| Crystal | Symmetry | experiment | Functional | Remark | Result |
|---|---|---|---|---|---|
| Ir5Sn7 | I4mm | - | DFT (r2SCAN) | - | states at Fermi level with spin-orbit coupling 0.40 per eV per atom |
| Sc6MnGa2 | P-62m | - | DFT (r2SCAN) | - | electrons per atom (filled shells, Ga 4p) 2.8; band centre from the Fermi level (filled shells, Ga 4p) -1.77 eV |
| Ti2VCo3 | P-3m1 | - | DFT (r2SCAN) | - | nearest neighbours (Ti–Co) 2.52 Å; nearest neighbours (V–Co) 2.56 Å |
| Sn5O(PO4)6 | R-3 | - | DFT (r2SCAN) | - | mean Bader basin volume (Sn) 10.8 Å³; mean Bader basin volume (P) 2.7 Å³; mean Bader basin volume (O) 16.8 Å³ |
| Sr2MnGe2O7 | P-421m | - | r2SCAN+U | - | hole mass (along c) 32 m_e |
| La3RhAg2In3 | P-62m | - | DFT (r2SCAN) | - | states at the Fermi level 0.83 per eV per atom |
| NaLa6FeI12 | R-3 | - | r2SCAN+rVV10 | - | calculated least direct gap 1.20 eV; calculated band gap with spin-orbit coupling 1.14 eV |
| Cs3Ac3PaS8 | R-3m | - | r2SCAN+rVV10 | - | electron mass (in the ab plane) 0.85 m_e; electron mass (along c) 0.93 m_e |
| VNi5In | P4/mmm | - | DFT (r2SCAN) | - | field gradient Vzz (V) -1.04 ×10²¹ V/m²; field gradient's asymmetry (V) 0.00; quadrupole coupling size (V) 1.30 MHz; highest NQR line (V) 0.279 MHz; field gradient Vzz (In) -13.8 ×10²¹ V/m²; field gradient's asymmetry (In) 0.00 |
| Sr2PdP | P21/m | - | r2SCAN+rVV10 | - | nearest neighbours (Pd–P) 2.52 Å; nearest neighbours (Sr–Pd) 2.99 Å |
| Tl2VBr4F2 | I4/mmm | - | r2SCAN+U+rVV10 | - | sizes of spin moments (with spin-orbit coupling, V) 0.74 μB |
| Ti3AlCN MAX phase | P-3m1 | Ti3AlCN (312 MAX phase, P63/mmc): Poisson's ratio = 0.21, density = 4.5 g/cm³; Ti3AlCN (MAX 312, P63/mmc): bulk modulus = 219 GPa (anvil cell compression); Ti3AlCN (alloy, P63/mmc): Young's modulus = 330 GPa (300 K, resonant ultrasound spectroscopy); Ti3AlCN (phase not stated): shear modulus = 137 GPa (polycrystal, un-annealed, ultrasound) | DFT (r2SCAN) | - | shear modulus 137 GPa; Young's modulus 326 GPa; Poisson ratio 0.19; density 4.43 g/cm³; hydrostatic bulk modulus 177 GPa; universal anisotropy index 0.04 |
| Ag6MnGeS8 | F-43m | - | DFT (r2SCAN) | - | states at the Fermi level 0.48 per eV per atom |
| Sr4Ag3Ga | Pmm2 | - | DFT (r2SCAN) | - | elastic constant (C11) 35.8 GPa; elastic constant (C12) 25.3 GPa; elastic constant (C13) 22.9 GPa; elastic constant (C22) 52.4 GPa; elastic constant (C23) 24.2 GPa; elastic constant (C33) 40.1 GPa |
| Sr2BiSnO6 | P21/c | - | DFT (r2SCAN) | - | unscreened plasma energy of free electrons 2.23 eV; least unscreened plasma energy over polarisations 2.01 eV; lowest plasmon 1.10 eV; interband onset 2.10 eV; width of clear window above plasmon 0.99 eV; sunlight absorbed by an opaque piece 80 % |
| Ca2CoNi2 | Immm | - | DFT (r2SCAN) | - | formation energy -0.02 eV per atom |
| C20H34N6NiO4 | P-1 | - | r2SCAN+rVV10 | - | electron mass (at 23° from [101]) 11 m_e; electron mass (at 7° from [10−1]) 23 m_e |
| Sr2Sc2Ge2O | I4/mmm | - | DFT (r2SCAN) | - | nearest neighbours (Sc–O) 2.20 Å; nearest neighbours (Sr–O) 2.79 Å; nearest neighbours (Sc–Ge) 2.92 Å |
| LiAgMgBr4 | Imma | - | r2SCAN+rVV10 | - | field gradient Vzz (Mg) -0.68 ×10²¹ V/m²; field gradient's asymmetry (Mg) 0.47; quadrupole coupling size (Mg) 3.27 MHz; highest NQR line (Mg) 0.943 MHz |
| ZrRu3Al2 | P4/mmm | - | DFT (r2SCAN) | - | formation energy -0.69 eV per atom |
| Ba3CrSb2O9 | P-3m1 | - | r2SCAN+U | metallic, and in good metals electrons carry most of the heat | bulk over shear modulus 1.56; longitudinal sound speed 6.39 km/s; transverse sound speed 3.75 km/s; mean sound speed 4.16 km/s; Debye temperature 516 K; minimum lattice thermal conductivity 1.3 W/(m K) |
| V5W4Al | P4/mmm | - | DFT (r2SCAN) | - | mean Bader charge (V) 0.66 e; mean Bader charge (W) -0.83 e; mean Bader charge (Al) 0.02 e |
| CoPtCl6 | C2/c | - | r2SCAN+U+rVV10 shifted to the HSE06 gap | - | onset of direct absorption at 1 per μm 3.23 eV; calculated onset above band gap 0.09 eV; onset of direct absorption at 10 per μm 3.44 eV; direct absorption at 589 nm 0.00 per μm; efficiency of an ideal solar cell 0.5 μm thick by direct absorption 2.6 % |
| sodium manganese dioxide | Pmmn | - | r2SCAN+U | - | field gradient Vzz (Na) 0.96 ×10²¹ V/m²; field gradient's asymmetry (Na) 0.91; quadrupole coupling size (Na) 2.42 MHz; highest NQR line (Na) 1.37 MHz; field gradient Vzz (Mn) -2.87 ×10²¹ V/m²; field gradient's asymmetry (Mn) 0.69 |